First-principles data

GGA-PBEsol run on In3Cu5O4 in Pm, No. 6 finished: E_f = -0.45 eV/atom
GGA-PBE run on Cr2PCl in P-4m2, No. 115 (remark: without LO-TO splitting) finished: highest Γ-point phonon frequency = 374 1/cm
GGA-PBE run on Zr2NbVSi4 in Pmmm, No. 47 finished: near-Fermi-level density of states (DOS, window half-width ≈ 0.2 eV) = 0.625 states/eV per atom
LDA run on Nb5VN3 in Cm finished: near-Fermi-level density of states (DOS, window half-width ≈ 0.2 eV) = 0.457 states/eV per atom
GGA-PBE run on Ni2AgCuAl2 in Amm2, No. 38 finished: mean atomic volume = 15.6 Å^3/atom
MACE-MPA-0 (machine-learned potential) run on Pb2Zr2Ni3O8 in I4/mmm, No. 139 (remark: doubtful: it relaxed to a cell whose proportions differ from the given one's by over 8%; without LO-TO splitting) finished: highest Γ-point phonon frequency = 573 1/cm
GGA-PBEsol run on CuNbO3 in R-3, No. 148 finished: E_f = -1.93 eV/atom
GGA-PBEsol run on Pb2ZrTiO6 in Pmm2, +0.5% biaxial strain in the (100) plane finished: lattice parameter a = 3.988 Å, cell length b = 7.974 Å, c-axis lattice parameter = 4.285 Å, theoretical density = 7.914 g/cm³, mean nearest-neighbor separation = 2.033 Å, shortest O–neighbor distance in the first coordination shell = 1.762 Å
GGA-PBEsol run on Ba6In2NF in Fm-3m, No. 225, -1.2% [001] uniaxial strain finished: theoretical density = 5.445 g/cm³, mean nearest-neighbor separation = 2.915 Å, shortest Ba–neighbor distance in the first coordination shell = 2.646 Å, longest Ba bond length in the first coordination shell = 2.853 Å, mean transverse normal strain = 0.397 %
LDA run on Mg2PCl in P-6m2, No. 187 finished: effective mass of electrons = 0.26 m_e
GGA-PBE run on Zr3Si3N8 in R3, No. 146 finished: mh* (harmonic average over directions) = 1.972 m_e
PET-OMat-S (machine-learned potential) run on NiCr3C4 in Pmmm finished: E_f = 0.31 eV/atom
SevenNet-l3i5 (machine-learned potential) run on Cu6ZnBi in Pmm2, No. 25, (010) plane strained biaxially by +2% finished: total energy per atom referenced to zero strain = 3.578 meV atom⁻¹, average in-plane normal stress (+ tensile, − compressive) = 1.930 GPa
LDA run on Br2Cl3F3 in Cm, No. 8, -2.4% [010] uniaxial strain (remark: doubtful: it relaxed to a cell whose proportions differ from the given one's by over 8%) finished: mean atomic volume = 18.4 Å^3/atom
PBE+D3(BJ) run on TaWS4 in P-6m2, at 1 GPa finished: near-Fermi-level density of states (DOS, window half-width ≈ 0.2 eV) = 0.387 states/eV per atom
r²SCAN run on AgSn in P-6m2, on the lattice of AgAl (remark: without LO-TO splitting) finished: highest Γ-point phonon frequency = 239 1/cm
PET-OMAD-S+D3(BJ) (machine-learned potential) run on Sc2Te2ClI in P3m1, No. 156 finished: mean atomic volume = 27.2 Å^3/atom
PET-MAD-S 1.6 (machine-learned potential) run on wurtzite AlN in P63mc, -1.6% uniaxial strain along [11-20] finished: mean atomic volume = 10.3 Å^3/atom; vs experiment: unstrained AlN (P63mc): volume = 10.43 Å³/atom (diffraction)
LDA run on Pb3SnSeTe3 in P4/mmm, +1% uniaxial strain along [110], other dimensions held finished: total energy per atom referenced to zero strain = 1.297 meV atom⁻¹, σ_uniaxial (tensile > 0) = 1.336 GPa
GGA-PBEsol run on CsBiRe2O8 in P-3m1, +3% biaxial strain in the (0001) plane finished: mean atomic volume = 22.3 Å^3/atom
PET-OMat-S (machine-learned potential) run on Ti2NbN3 in P-3m1, +2.4% biaxial strain in the (0001) plane, other dimensions held finished: total energy per atom referenced to zero strain = 20.07 meV atom⁻¹, average in-plane normal stress (+ tensile, − compressive) = 12.71 GPa
r²SCAN run on TiTaCN in R3m, No. 160, 2 GPa finished: near-Fermi-level density of states (DOS, window half-width ≈ 0.2 eV) = 0.326 states/eV per atom, ⟨vF⟩ = 6.768 10⁵ m/s
GGA-PBE run on Ge3SiO8 in Cc, No. 9 finished: E_f = -1.85 eV/atom
GGA-PBE run on CaZn2Si2 in Imm2, No. 44 finished: theoretical density = 4.086 g/cm³, mean nearest-neighbor separation = 2.606 Å, lattice parameter a = 4.088 Å, cell length b = 4.368 Å, c-axis lattice parameter = 10.33 Å, ⟨dNN⟩ (Ca site, 16-fold coordination) = 3.282 Å
GGA-PBE run on Ta2NbN3 in Cm, No. 8, (001) plane strained biaxially by -0.8% finished: near-Fermi-level density of states (DOS, window half-width ≈ 0.2 eV) = 0.048 states/eV per atom, total energy per atom referenced to zero strain = 3.226 meV atom⁻¹, average in-plane normal stress (+ tensile, − compressive) = -5.785 GPa
HSE06@PBE run on Sr2AlTaO6 in P4/mmm, No. 123, with the lattice vectors of Ba2AlTaO6 finished: computed minimum direct band gap = 3.668 eV
r²SCAN run on HgRuP2 in R3m finished: mean atomic volume = 20.7 Å^3/atom
GGA-PBE run on CoAg3Cu2 in P4mm, No. 99, 1.5 GPa finished: mean atomic volume = 14.6 Å^3/atom
GGA-PBEsol run on Pd3Au in I4/mmm, No. 139 finished: mean atomic volume = 15.1 Å^3/atom
GGA-PBE run on HfTiGe2 in Pmma, -3.6% uniaxial strain along [001] finished: near-Fermi-level density of states (DOS, window half-width ≈ 0.2 eV) = 0.481 states/eV per atom
SevenNet-l3i5 (machine-learned potential) run on TiRuO3 in Cc, No. 9 (remark: without LO-TO splitting) finished: highest Γ-point phonon frequency = 607 1/cm
HSE06@PBE run on h-MgO in P63/mmc finished: computed band gap = 4.87 eV; vs experiment: MgO (rocksalt, Fm-3m): band gap = 7.77 eV (300 K)